r2SCAN predicts that a neutral Alᵢ center in Sc-Ag-Al compound Sc₂AgAl₂ [P4/mbm] (30-site supercell, all Δμ = 0 relative to the elemental phases) has a defect formation energy of -0.30 eV.
PBEsol gives the (110) surface of Mg3VRh4 [P4/mmm] (8.6 Å film) a density of states within about 0.2 eV of the Fermi level of 0.749 states/eV per atom and a largest spin moment on one atom of 0.000 μB.
HISS gives the (11-20) surface of ZrTa₃Al₂C₂ (zirconium tantalum aluminum carbide) [P3m1] (6.2 Å thick) (remark: doubtful: it includes the strain energy of another functional's geometry) a surface energy of 2.85 J/m².
mBEEF predicts that BaO4 [C2/c] has a density of states within about 0.2 eV of the Fermi level of 1.181 states/eV per atom.
r2SCAN+D3(BJ)+SOC predicts that the (110) surface of Mg-Hf-Pt-Zn compound MgHfPtZn [F-43m] (4.5 Å thick) has a density of states within about 0.2 eV of the Fermi level of 0.660 states/eV per atom.
r2SCAN+rVV10 gives a Cd(Mg) center (next to 3 Ir and 5 Rh) in Mg-Ir-Rh compound Mg₄IrRh₃ [R-3m] (site fraction 1/16) (remark: doubtful: it includes the strain energy of another functional's geometry) a substitution energy of 0.98 eV.
r2SCAN gives an As(Si) center (site 2 of 3) in MoNi₂Si₃ (molybdenum nickel silicide) [R3m] (site fraction 1/12) a density of states within about 0.4 eV of the Fermi level of 0.436 states/eV per atom.
HSE06 gives the (10-10) surface of Pd2NiTe6 [P-31m] (17.9 Å film) a density of states within about 0.2 eV of the Fermi level of 0.374 states/eV per atom.
PBEsol+DMFT predicts that a Re(Mo) center (next to 12 Al) in Mo-Ni-Al compound Mo₂NiAl₅ [P4/mmm] (site fraction 1/8) has a largest lasting moment of a d shell in the paramagnet of 0.305 μB and a largest instantaneous moment of a d shell of 1.694 μB.
Measurements on Si0.5Ge0.5 (alloy, amorphous) find an optical gap of 1.43 eV (film, hydrogenated a-Si,Ge:H, about 50 at.% Ge, magnetron sputtered, Tauc plot). HSEsol gives ordered Si₀.₅Ge₀.₅ [P2₁/m] a calculated widest gap near the Fermi level of 0.978 eV and a calculated gap between filled and empty levels of 0.978 eV.
BEEF-vdW gives Cu4SnGeTe6 [Cm] an energy of formation of -0.12 eV per atom.
WC gives a C(N) center in GaNTi₂ MAX phase (12.5% C-doped) a density of states within about 0.4 eV of the Fermi level of 0.428 states/eV per atom.
r2SCAN gives the (001) surface of Ti5Ni6Al [Immm] (6.0 Å film) a surface energy of 1.94 J/m².
As measured, undoped FNTh (R-3m) has a band gap of 3.0 eV (approximate experimental value). HSE06 predicts that a Ce(Th) center in FNTh [R-3m] (site fraction 1/8) has a calculated widest gap near the Fermi level of 2.405 eV and a calculated gap between filled and empty levels of 2.405 eV.
HSE06 predicts that a (11-20) film of RbCrVCl6 (about 9 Å thick, with Br for the outermost Cl) has a calculated band gap of 0.43 eV.
TASK predicts that Si substituting for As in H6AsNO4 [I-42d] (1 in 4) (remark: doubtful: the cell's symmetry or starting geometry may have kept it from a lower structure) has a largest spin moment on one atom of 0.208 μB.
PET-OMat-S (machine-learned potential) predicts that the (110) surface of TiSnS3Se [Imm2] (10.1 Å film) has a surface energy of 0.21 J/m².
PBEsol gives a neutral Co(Sb) center (site 2 of 3) in ordered CoAs₀.₂₅Sb₀.₇₅ [Pmm2] (cell size N_atoms = 32) a mean outward shift of the defect site's first shell of neighbours of -0.062 Å and a largest shift of a host atom of 0.086 Å.
vdW-DF-cx gives a Cu(Ni) center in Mn-Pd-Ni compound MnPd₆Ni [P4/mmm] (site fraction 1/4) a density of states within about 0.4 eV of the Fermi level of 1.249 states/eV per atom, a spin polarisation near the Fermi level of -16.06 % and a largest spin moment on one atom of 3.856 μB.
r2SCAN predicts that ordered Mg₀.₂₅Cd₀.₇₅Te [Cm] has a calculated smallest direct gap of 1.579 eV.
HSE06 gives the (100) surface of GdScSi (gadolinium scandium silicide) [I4/mmm] (8.3 Å thick) a net moment of 2.67 μB per atom.
HSEsol predicts that CsRbTlSb (cesium rubidium thallium antimonide) [Imm2] has a calculated smallest direct gap of 0.976 eV.
PBEsol predicts that IO₆Se₁₇Te₆ [P1] (remark: doubtful: the moment doesn't fit the electron count, so bands are partly filled on this k-mesh) has a largest spin moment on one atom of 0.151 μB.
r2SCAN gives a C(N) center (next to 4 In and 2 Sc) in YSc₄In₃N₈ (yttrium scandium indium nitride) [P2/m] (site fraction 1/16) (remark: doubtful: the moment doesn't fit the electron count, so bands are partly filled on this k-mesh) a net spin moment of the cell of 0.830 μB and a largest spin moment on one atom of 0.320 μB.
r2SCAN+SOC gives a Sn(As) center (next to 2 Bi and 4 Sb) in As₂BiSb [Pm] (site fraction 1/16) (remark: doubtful: it includes the strain energy of another functional's geometry) a substitution energy of 0.22 eV.
TM gives a neutral Pᵢ center in ordered In₀.₂₅Ga₀.₂₅Al₀.₅P [I-4] (32-site supercell, all Δμ = 0 relative to the elemental phases) (remark: doubtful: it includes the strain energy of another functional's geometry) a defect formation energy of 2.98 eV.
r2SCAN gives La₃YSb₄ (lanthanum yttrium antimonide) [Cmmm] a lattice constant a of 9.154 Å, a lattice constant b of 12.95 Å and a lattice constant c of 4.584 Å.
PBEsol gives a neutral V(Ca) center in CaMnNiP₂ (calcium manganese nickel phosphide) [I-4m2] (cell size N_atoms = 25) a mean outward shift of the defect site's first shell of neighbours of -0.004 Å and a largest shift of a host atom of 0.031 Å.
r2SCAN+D3(BJ) predicts that a Cl(O) center in Br₂Cs₂ORb₂ [I4/mmm] (site fraction 1/5) (remark: doubtful: it includes the strain energy of another functional's geometry) has a substitution energy of 0.04 eV.
HSE06 predicts that ordered ZnSi₀.₅Ge₀.₅P₁.₅Sb₀.₅ [P1] has a shear modulus (Hill average) of 48.15 GPa, a Young's modulus (Hill average) of 119.3 GPa, an energy of mixing from Zn2Si2P3Sb and Zn2Ge2P3Sb in the C2 structure of 0.116 meV/atom, a Poisson's ratio (Hill average) of 0.239, a longitudinal speed of sound in a polycrystal of 5.707 km/s and a transverse speed of sound in a polycrystal of 3.342 km/s.
PBEsol gives a Se(O) center (site 1 of 2) in 9R-BaO₃Ru [R-3m] (site fraction 1/18) a substitution energy of 3.75 eV.
HSE06 gives Sn substituting for P (4-fold site) in CsCd4P3 [P4/mmm] (1 in 12) a calculated gap between filled and empty levels of 0.000 eV and a largest spin moment on one atom of 0.224 μB.